Simulation summary

Task: estimate the DFT-r2SCAN result for tetragonal Ba2Ag4InSn3 in #115.
Answer: lattice parameter a 4.819 Å, lattice constant c 11.53 Å, theoretical density 7.301 g/cm^3 and average nearest-neighbour interatomic distance 2.978 Å

In experiments on Gd2O2S (P-3m1), the ordered moment is 6.78 μB (powder, for Gd, 1.8 K, magnetisation plateau above 12 T).
Task: estimate the HSE03 result for Gadox (Gd2O2S).
Answer: largest local magnetic moment (spin contribution) 6.847 μ_B